Simulation summary

formula; space group; system; method; computed band gap [eV]; expt.
antifluorite K2Se; -; -; MS2; 2.56; -
CdSb; Pbca; r2SCAN+rVV10 optimized structure; G0W0 from HSE06; 0.54; band gap = 0.45 eV (300 K, quoted from Ermanis and Miller)
cubic BaF2; Fm-3m; geometry optimized with r2SCAN; HSE06, changed by as much as spin-orbit coupling changes the semilocal one; 8.75; band gap = 10.5 eV
Cs2AgSbCl6 double perovskite; Fm-3m; -; AM05; 1.24; -
Sr2Si5N8; Pmn21; geometry optimized with r2SCAN; G0W0 from r²SCAN, plus r²SCAN's shift by spin-orbit coupling; 5.06; optical gap = 4.4 eV (approximate, reflection spectrum)
Tl2CdSnSe4; I-42m; on the r2SCAN+rVV10 structure; DD-RSH-CAM with spin-orbit coupling; 1.01; band gap = 1.39 eV (optical)
LiGaS2; Pna21; -; B3LYP; 4.30; band gap = 4.15 eV
orthorhombic Sb2Se3; -; -; rVV10; 0.74; band gap = 1.2 eV (orthorhombic)
wurtz-stannite Cu2ZnSiS4; -; -; HSE06+D3; 2.82; band gap = 3.1 eV (wurtz-stannite, indirect, E parallel to c, extrapolated to 0 K)
Pd(IO3)2; Pbca; r2SCAN+rVV10 optimized structure; mBJ; 1.75; -
Zn2Te3O8; C2/c; -; HSEsol; 4.80; band gap = 3.75 eV (single crystal, optical absorption)
cubic SiB6; -; -; revPBE; 0.00; SiB6 (Pnnm): band gap = 0.5 eV (approximate)
calcite CaCO3; R-3c; -; r²SCANh; 6.84; -
orthorhombic perovskite SrHfO3; Pnma; geometry optimized with r2SCAN; G0W0 from r²SCAN; 6.54; SrHfO3 (Pnma): band gap = 6.1 eV (film, spectroscopic ellipsometry)
Ca4GdO(BO3)3; Cm; -; r²SCAN+D4; 4.99; -
demicheleite-(I) (BiSI); -; r2SCAN+rVV10 optimized structure; PBEsol-1/2; 2.91; band gap = 1.63 eV (band-edge photoluminescence peak at room temperature)